{"compound": "Ba2BiInS5", "space_group": "Cmc2_1", "method": "GW (G0W0 from r2SCAN)", "calculated VBM–CBM gap [eV]": 2.59, "measured": "band gap = 1.55 eV (UV-vis-NIR optical absorption)"}
{"compound": "Ba3LaLuS6", "space_group": "R-3c", "method": "HSE06 hybrid DFT", "calculated VBM–CBM gap [eV]": 3.15}
{"compound": "Y5O4(SeO3)2Cl3", "space_group": "C2/m", "method": "HSE06 hybrid DFT", "calculated VBM–CBM gap [eV]": 5.43}
{"compound": "SrAcAsSe", "space_group": "R3m", "method": "HSE06 hybrid DFT", "calculated VBM–CBM gap [eV]": 1.50}
{"compound": "K4Co(PO4)2", "space_group": "C2/m", "method": "HSE06 hybrid DFT", "calculated VBM–CBM gap [eV]": 4.62}
{"compound": "CsRbAuH3", "space_group": "P63/mmc", "method": "HSE06 hybrid DFT", "calculated VBM–CBM gap [eV]": 2.98}
{"compound": "Lu6Si4O17", "space_group": "P2/c", "method": "HSE06 hybrid DFT", "calculated VBM–CBM gap [eV]": 6.25}
{"compound": "wolframite-type indium orthotantalate", "method": "HSE06 hybrid DFT", "calculated VBM–CBM gap [eV]": 5.32}
{"compound": "C3H16As2N2O8", "space_group": "C2/c", "method": "HSE06 hybrid DFT", "calculated VBM–CBM gap [eV]": 6.49}
{"compound": "CuOsBr6", "space_group": "C2/m", "method": "r2SCAN+U+rVV10", "calculated VBM–CBM gap [eV]": 0.42}
{"compound": "KBeAs", "space_group": "P-6m2", "method": "HSE06 hybrid DFT", "calculated VBM–CBM gap [eV]": 1.69}
{"compound": "BaLaCuS3", "space_group": "Pnma", "method": "HSE06 hybrid DFT", "calculated VBM–CBM gap [eV]": 1.92}
{"compound": "lead disulfide (PbS2)", "space_group": "Pnnm", "method": "HSE06 hybrid DFT", "calculated VBM–CBM gap [eV]": 1.04}
{"compound": "CrRe2O8", "space_group": "C2/m", "method": "r2SCAN+U+rVV10", "calculated VBM–CBM gap [eV]": 0.42}
{"compound": "TlBa2Cr2F11", "space_group": "I4/mmm", "method": "r2SCAN+U", "calculated VBM–CBM gap [eV]": 4.13}
{"compound": "Pd6Al5", "space_group": "Immm", "method": "r2SCAN meta-GGA", "calculated VBM–CBM gap [eV]": 0.00}
{"compound": "KSc5S8", "space_group": "C2/m", "method": "HSE06 hybrid DFT", "calculated VBM–CBM gap [eV]": 2.52}
{"compound": "Hf3Nb3Al2", "space_group": "Pmmm", "method": "r2SCAN meta-GGA", "calculated VBM–CBM gap [eV]": 0.00}
{"compound": "Mg2TiRh4Sn", "space_group": "P4/mmm", "method": "HSE06 hybrid DFT", "calculated VBM–CBM gap [eV]": 0.00}
{"compound": "ordered Hf0.25Zr0.75O2", "space_group": "P-1", "method": "HSE06 hybrid DFT", "calculated VBM–CBM gap [eV]": 5.29}
{"compound": "C14H12O3", "space_group": "P-1", "method": "r2SCAN+rVV10", "calculated VBM–CBM gap [eV]": 3.11}
{"compound": "Y3TeSe2", "space_group": "P-3m1", "method": "r2SCAN+rVV10", "calculated VBM–CBM gap [eV]": 0.00}
{"compound": "Ca3ReH7", "space_group": "P6_3/mmc", "method": "r2SCAN meta-GGA", "calculated VBM–CBM gap [eV]": 1.63}
{"compound": "NaGa(SeO3)2", "space_group": "Pnma", "method": "r2SCAN meta-GGA", "calculated VBM–CBM gap [eV]": 4.08}
{"compound": "NaPuW2O8", "space_group": "I-4", "method": "HSE06 hybrid DFT", "calculated VBM–CBM gap [eV]": 3.05}
{"compound": "AmBrCl", "space_group": "Pnma", "method": "HSE06 hybrid DFT", "calculated VBM–CBM gap [eV]": 2.26}
{"compound": "Tl3CrSe3", "space_group": "P2_1/m", "method": "HSE06 hybrid DFT", "calculated VBM–CBM gap [eV]": 0.34}
{"compound": "KLu(SO4)2", "space_group": "R-3", "method": "HSE06 hybrid DFT", "calculated VBM–CBM gap [eV]": 7.85}
{"compound": "C26H34N4O6S2", "space_group": "P-1", "method": "HSE06 hybrid DFT", "calculated VBM–CBM gap [eV]": 4.26}
{"compound": "Ca8Ir2Ag", "space_group": "Cm", "method": "r2SCAN meta-GGA", "calculated VBM–CBM gap [eV]": 0.00}
{"compound": "Ag2PdF8", "space_group": "C2/m", "method": "HSE06 hybrid DFT", "calculated VBM–CBM gap [eV]": 2.10}
{"compound": "barium yttrium oxide (BaY2O4)", "space_group": "Fd-3m", "method": "HSE06 hybrid DFT", "calculated VBM–CBM gap [eV]": 4.81}